With DFT (LDA), we obtain for PbSn3Ge2Si2 (Fmm2, no. 42) a density of 5.774 g/cm³, a mean distance to the nearest neighbour of 2.540 Å, a lattice constant a of 8.389 Å, a lattice constant b of 8.569 Å, a lattice constant c of 12.24 Å and a mean distance from Sn to its 4 nearest neighbours of 2.684 Å. With DFT-PBE, we obtain for the (010) surface of TaWSi4 (Cmmm) (15.9 Å film) a density of states within about 0.2 eV of the Fermi level of 0.333 states/eV per atom. Calculations on La6In8GaGe (I4/m) with DFT-PBEsol yield a volume of 27.5 Å³/atom. Calculations on the (110) surface plane of wakefieldite (yttrium vanadate) (10.1-Å-thick slab) with RPBE yield a calculated band gap of 2.81 eV. As measured, bulk YVO4 (I41/amd) has a band gap of 3.8 eV. With DFT (LDA), we obtain for the S_{N} defect (next to 3 La, 1 N and 3 Ti) in MoTiLa2N4 (P-6m2, no. 187) (substitution level 1/16) a density of states within about 0.4 eV of the Fermi level of 0.300 states/eV per atom. Calculations on RuHfPb2O6 (P4/mmm, no. 123) with MACE-MPA-0 (machine-learned potential) yield a formation energy of -1.88 eV/atom. Calculations on Sb2AsPO8 (Pm, no. 6) with DFT (r2SCAN) yield a mean electron effective mass of 0.78 m_e. Calculations on the (110) surface plane of InSc4N5 (I4/mmm, no. 139) (4.5-Å-thick slab) with DFT (r2SCAN) yield a calculated smallest direct gap of 1.459 eV. Calculations on Al substituting for Ti in 1T-TiSe2 (P-3m1) (1 in 9) with GFN1-xTB (tight binding) (remark: doubtful: it relaxed to a cell whose proportions differ from the given one's by over 8%) yield a density of states within about 0.4 eV of the Fermi level of 0.929 states/eV per atom. With LAK, we obtain for a 2D form of MoWTeS3 (remark: doubtful: it includes the strain energy of another functional's geometry) a formation energy of -0.66 eV/atom. With PBE+U, we obtain for a 2D form of SnCuO2 (P4mm, no. 99) (1 layer thick) (remark: doubtful) a work function of 4.77 eV. Calculations on a 2D form of Pt3HfS3Se5 (Pm, no. 6) (1 layer thick) with PBE+D3(BJ) yield a hole mass (harmonic mean over directions) of 0.300 m_e. Calculations on a 2D form of GeBi2Te4 (R-3m, no. 166) (1 layer thick) with rev-vdW-DF2 yield an electron affinity of 4.38 eV. Calculations on the (001) surface plane of metallic silver (Fm-3m, no. 225) (12.0-Å-thick slab) with DFT-PBEsol yield a density of states within about 0.2 eV of the Fermi level of 0.254 states/eV per atom. Calculations on the (0001) surface of 4H-Cu (P63/mmc) (6.2 Å film) with DFT-PBE (remark: doubtful) yield a density of states within about 0.2 eV of the Fermi level of 0.352 states/eV per atom. With WC, we obtain for a 2D form of Pt3HfS3Te2Se3 (remark: doubtful) an ionization energy of 4.93 eV. With DFT (r2SCAN), we obtain for the (100) surface plane of ZrOSe (P4/nmm, no. 129) (5.5-Å-thick slab) a surface energy of 1.05 J/m2. With LDA (VWN), we obtain for LiPt2 (Fd-3m) (remark: doubtful) a density of states within about 0.4 eV of the Fermi level of 0.397 states/eV per atom. With DFT (r2SCAN), we obtain for Si3C (R3m, no. 160) a density of states within about 0.2 eV of the Fermi level of 0.155 states/eV per atom and a mean Fermi velocity of 6.436 10⁵ m/s. With rev-vdW-DF2, we obtain for the V_{Th}^0 defect in thorium(IV) silicate (I4_1/amd, no. 141) (36-site supercell, all Δμ = 0 relative to the elemental phases) (remark: doubtful: it includes the strain energy of another functional's geometry) a formation energy of 20.08 eV. Calculations on the W_{Zr} defect in zirconium pentatelluride (Cmcm, no. 63) (substitution level 1/6) with rev-vdW-DF2 yield a substitution energy of 3.86 eV. With DFT-PBEsol, we obtain for the (010) surface plane of Mo2TaTi (Imm2, no. 44) (6.7-Å-thick slab) a surface energy of 2.81 J/m2. Calculations on a neutral O interstitial in Sc2O3 (R-3c) (40-atom cell) with DFT-PBEsol yield a largest shift of a host atom of 0.755 Å. Calculations on Mo2Nb2Se3S3 (Pm, no. 6) with PET-OMat-S (machine-learned potential) yield a transverse speed of sound in a polycrystal of 2.633 km/s and an elastic Debye temperature of 327.2 K. With PET-MAD-S 1.6 (machine-learned potential), we obtain for the (010) surface plane of MoW5 (Cmmm, no. 65) (6.7-Å-thick slab) a surface energy of 3.44 J/m2. With PET-OMat-S (machine-learned potential), we obtain for breithauptite (NiSb) (P63/mmc) a volume of 17.5 Å³/atom. Experimentally, it has a volume of 17.28 Å³/atom (diffraction). With PET-OMat-S (machine-learned potential), we obtain for CoVSi (Pnma, no. 62) a volume of 12.1 Å³/atom. Measurements on CoVSi (Pnma) find a volume of 12.23 Å³/atom (293 K, diffraction). With DFT (r2SCAN), we obtain for the (110) surface plane of La3PTe2 (I4/mmm, no. 139) (6.3-Å-thick slab) a density of states at the Fermi level of 0.603 states/eV per atom. With DFT-PBE, we obtain for AlAgKF5 (Pmmm, no. 47) (remark: doubtful) a hole mass (harmonic mean over directions) of 4.956 m_e. Calculations on the (11-20) surface of LuThAl6 (P-6m2) (6.3 Å film) with r2SCAN+D3(BJ)-ATM yield a density of states within about 0.2 eV of the Fermi level of 0.702 states/eV per atom. With PBE+rVV10L, we obtain for WC-type niobium(III) nitride a density of states within about 0.4 eV of the Fermi level of 0.126 states/eV per atom. With hybrid DFT (HSE06), we obtain for Mo2SeTe3 (P3m1) a calculated widest gap near the Fermi level of 1.032 eV and a calculated gap between filled and empty levels of 1.032 eV.